DFT results

Q: What does r2SCAN+D3(BJ) give for Sn4S3Te5 (space group Pm)?
A: The ΔHf is -0.25 eV per atom.

Task: estimate the vdW-DF-C09 result for Al4Hf3C6 (space group #166).
Answer: electronic DOS in a window of about ±0.4 eV centered on the Fermi energy 0.138 states/eV per atom

Q: What does DFT-PBEsol give for Ni3TeO6 (space group #146) ((0001) plane strained biaxially by -1%)?
A: The maximum local spin moment is 1.451 μB, the strain energy is 2.071 meV atom⁻¹ and the average in-plane normal stress (+ tensile, − compressive) is -3.018 GPa.
Measurements on Ni3TeO6 (R3) find an ordered moment of 1.93 μB (for Ni, taken as equal on the three Ni sites, at 1.5 K, by neutron diffraction, on a powder).

Q: What does DFT-PBEsol give for Si3C2Ge (space group #44) ((001) plane strained biaxially by -1.5%)?
A: The a-axis length is 3.077 Å, the unit-cell edge length b is 10.09 Å, the c-axis length is 4.897 Å, the density ρ is 3.950 g/cm³, the mean nearest-neighbor separation is 1.969 Å and the minimum first-shell coordination distance d_min of Ge is 2.337 Å.

Q: What does r2SCAN+rVV10 give for ScNbNi2 (space group Pm)?
A: The electronic DOS in a window of about ±0.2 eV centered on the Fermi energy is 0.602 states/eV per atom and the mean Fermi speed is 2.274 10⁵ m/s.

Task: estimate the DFT-PBEsol result for KBiTiO4 (space group #129).
Answer: harmonic average of the effective mass of holes over crystal directions 0.952 mₑ

Q: What does DFT-PBEsol give for Sr2ZrPbO6 (space group #38)?
A: The average volume per atom is 14.7 Å^3/atom.

Q: What does DFT-PBE give for Al2TaNbO8 (space group Cm) (-1% biaxial strain in the (010) plane)?
A: The a-axis length is 12.14 Å, the unit-cell edge length b is 3.826 Å, the c-axis length is 6.458 Å, the density ρ is 5.300 g/cm³, the mean nearest-neighbor separation is 1.868 Å and the minimum first-shell coordination distance d_min of O is 1.796 Å.

Task: estimate the optB86b-vdW result for hexagonal diamond Sn (space group P63/mmc).
Answer: C44 17.00 GPa, isotropic Poisson ratio (VRH) 0.272, HV (empirical estimate) 3.222 GPa, polycrystalline longitudinal sound velocity 3.517 km s⁻¹, aggregate shear-wave velocity VS 1.968 km s⁻¹ and Debye temperature derived from elastic moduli 197.9 K
In the lab, Sn (I41/amd) shows a Poisson's ratio of 0.33 (293 K, annealed), a Vickers hardness of 7 kgf/mm² (microhardness) and a transverse speed of sound of 1.67 km/s (298 K). In the lab, Sn (phase not stated) shows a longitudinal speed of sound of 3.32 km/s (plate (bulk) velocity) and a Debye temperature of 200 K (metallic tin).

Task: estimate the DFT-r2SCAN result for h-MgO (uniaxial [0001] strain of +0.75%).
Answer: calculated band-gap energy 3.83 eV
Experiment gives unstrained MgO (rock-salt, Fm-3m) a band gap of 7.8 eV (approximate).

Q: What does PET-OMat-S (machine-learned potential) give for FePtNi6 (space group P4/mmm)?
A: The modulus of rigidity (Hill average) is 89.20 GPa, the VRH-averaged elastic modulus E is 231.9 GPa, the C11 is 264.7 GPa, the C12 is 157.9 GPa, the C13 is 155.5 GPa and the C33 is 270.1 GPa.

Task: estimate the PBE+D3(BJ) result for In2Ga2S3Se (space group P3m1) (+1.5% biaxial strain in the (0001) plane).
Answer: strain perpendicular to the (0001) plane -0.889 %